{"compound": "NiPt₃Al₆", "space_group": "P3m1, no. 156", "method": "PET-OMat-S (machine-learned potential)", "elastic constant C44 [GPa]": 78.13}
{"compound": "Al₂B₃N₃P₂", "space_group": "Cm, no. 8", "method": "HSE03", "calculated band gap [eV]": 1.41}
{"compound": "TiMo₃Al₂C₂", "space_group": "P3m1, no. 156", "system": "uniaxial strain ∥ [0001]: +2%, transverse dimensions constant", "method": "DFT (PBEsol)", "remark": "doubtful: the k-mesh, or the interpolation on it, may be too coarse", "density of states within about 0.2 eV of the Fermi level [states/eV per atom]": 0.400}
{"compound": "Sr2HfZrO6", "space_group": "Pmma", "method": "DFT (PBE)", "volume [Å³ per atom]": 14.1}
{"compound": "Na₂O (sodium oxide)", "space_group": "Pn-3m, no. 224", "method": "DFT (PBEsol)", "volume [Å³ per atom]": 20.8, "measured": "Na2O (Fm-3m): volume 14.25 Å³/atom (diffraction)"}
{"compound": "τ-manganese aluminum", "space_group": "P4/mmm, no. 123", "method": "r2SCAN+rVV10", "calculated band gap [eV]": 0.00}
{"compound": "HfNbS₄", "system": "nanosheet, both in-plane lattice constants changed by -2%", "method": "DFT-LDA", "density of states within about 0.2 eV of the Fermi level [states/eV per atom]": 0.330, "energy relative to the unstrained cell [meV/atom]": 10.12, "mean in-plane stress, positive in tension [N/m]": -2.436}
{"compound": "InGaO₃", "space_group": "R3c, no. 161", "system": "+3% isotropic strain within the (11-20) plane", "method": "PW91", "volume [Å³ per atom]": 12.1, "measured": "unstrained InGaO3 (P63/mmc): volume 11.42 Å³/atom (diffraction)"}
{"compound": "CoCuIn₂", "space_group": "P4/mmm, no. 123", "method": "DFT (r2SCAN)", "remark": "not the ground state", "net magnetic moment [μB per atom]": 0.20}
{"compound": "In₃PAs₂", "space_group": "Pmm2, no. 25", "system": "-2% isotropic strain within the (001) plane", "method": "MACE-MPA-0 (machine-learned potential)", "remark": "without LO-TO splitting", "highest zone-center phonon frequency [cm⁻¹]": 314}
{"compound": "macedonite (PTO)", "method": "hybrid DFT (HSE06)", "calculated smallest direct gap [eV]": 3.559}
{"compound": "Fe₂CoPd", "space_group": "R3m, no. 160", "method": "DFT (PBE)", "volume [Å³ per atom]": 12.8}
{"compound": "BiMnPtO₅", "space_group": "P-1, no. 2", "method": "DFT (r2SCAN)", "net magnetic moment [μB per atom]": 0.25}
{"compound": "MnRh₆Co", "space_group": "P-6m2, no. 187", "system": "[1-100] axis strained uniaxially by -1.2%", "method": "MACE-MPA-0 (machine-learned potential)", "energy relative to the unstrained cell [meV/atom]": 1.997, "uniaxial stress, positive in tension [GPa]": -3.946}
{"compound": "Ta₂WSi₆", "space_group": "C222, no. 21", "method": "MACE-MPA-0 (machine-learned potential)", "volume [Å³ per atom]": 14.1}
{"compound": "ScInGa₂O₆", "space_group": "R3, no. 146", "system": "pressure: 3 GPa", "method": "DFT (PBEsol)", "remark": "doubtful", "hole mass (harmonic mean over directions) [m_e]": 1.899}
{"compound": "SnSi₄C₅", "space_group": "R3m, no. 160", "method": "MACE-MPA-0+D3(BJ) (machine-learned potential)", "remark": "without LO-TO splitting", "highest zone-center phonon frequency [cm⁻¹]": 853}
{"compound": "Mo₃IrO₈", "space_group": "R-3, no. 148", "method": "DFT (r2SCAN)", "net magnetic moment [μB per atom]": 0.42}
{"compound": "GeSi6C7", "space_group": "R3m", "system": "on the lattice of SnSi6C7", "method": "DFT (PBE)", "hole mass (harmonic mean over directions) [m_e]": 0.588}
{"compound": "TaVSe₅", "space_group": "I4mm, no. 107", "method": "hybrid DFT (HSE06)", "largest spin moment on one atom [μB]": 1.371}
{"compound": "Ti₆CoAs₄", "space_group": "C2/m, no. 12", "method": "DFT (PBE)", "formation energy [eV per atom]": -0.85}
{"compound": "Co₄NiSi₁₀", "space_group": "Immm, no. 71", "method": "GFN1-xTB (tight binding)", "volume [Å³ per atom]": 13.8}
{"compound": "Sn₄GeSi₃", "space_group": "Pmm2, no. 25", "system": "+2.4% isotropic strain within the (010) plane", "method": "GFN1-xTB (tight binding)", "energy relative to the unstrained cell [meV/atom]": 9.123, "mean in-plane stress, positive in tension [GPa]": 2.168}
{"compound": "D022 ZrAl3", "space_group": "I4/mmm", "method": "DFT (PBE)", "density [g/cm³]": 4.041, "mean distance to the nearest neighbour [Å]": 2.800, "lattice constant a [Å]": 3.960, "lattice constant c [Å]": 9.025, "mean distance from the Zr site to its 12 nearest neighbours [Å]": 2.934, "measured": "ZrAl3 (tetragonal, I4/mmm): density 4.1 g/cm³"}
{"compound": "CdIn₂GeO₆", "space_group": "P-6m2, no. 187", "method": "DFT (PBE)", "volume [Å³ per atom]": 13.7}
{"compound": "Li₂TaNbO₆", "space_group": "Fm-3m, no. 225", "system": "pressure: 5 GPa", "method": "MACE-MPA-0 (machine-learned potential)", "volume [Å³ per atom]": 12.3}
{"compound": "MnVP2", "space_group": "Pmn21", "system": "-3% uniaxial strain along [100]", "method": "DFT (PBEsol)", "lattice constant a [Å]": 2.980, "lattice constant b [Å]": 5.320, "lattice constant c [Å]": 5.972, "density [g/cm³]": 5.886, "mean distance to the nearest neighbour [Å]": 2.304, "shortest distance from V to its first shell of neighbours [Å]": 2.297}
{"compound": "Bi₂FeAlO₆", "space_group": "R-3, no. 148", "method": "LDA+U", "mean electron effective mass [electron masses]": 0.70}
{"compound": "hexagonal lanthana", "system": "-1.6% isotropic strain within the (0001) plane", "method": "DFT (PBE)", "remark": "without LO-TO splitting", "highest zone-center phonon frequency [cm⁻¹]": 439, "measured": "unstrained La2O3 (P-3m1): highest zone-centre phonon 408 cm⁻¹ (single crystal, Raman spectroscopy)"}
{"compound": "Ga₂AlSb₃", "space_group": "Imm2, no. 44", "method": "DFT (PBEsol)", "remark": "without LO-TO splitting", "highest zone-center phonon frequency [cm⁻¹]": 313}
{"compound": "MgSnSeTe", "space_group": "P-6m2, no. 187", "method": "r2SCAN+rVV10", "density of states within about 0.2 eV of the Fermi level [states/eV per atom]": 0.520}
{"compound": "rutile osmium dioxide", "method": "DFT (PBEsol)", "density [g/cm³]": 11.56, "mean distance to the nearest neighbour [Å]": 1.953, "lattice constant a [Å]": 4.471, "lattice constant c [Å]": 3.193, "mean distance from the Os site to its 6 nearest neighbours [Å]": 1.986, "measured": "density 11.37 g/cm³ (294.55 K, brown form), a = 4.51, c = 3.19 Å (tetragonal)"}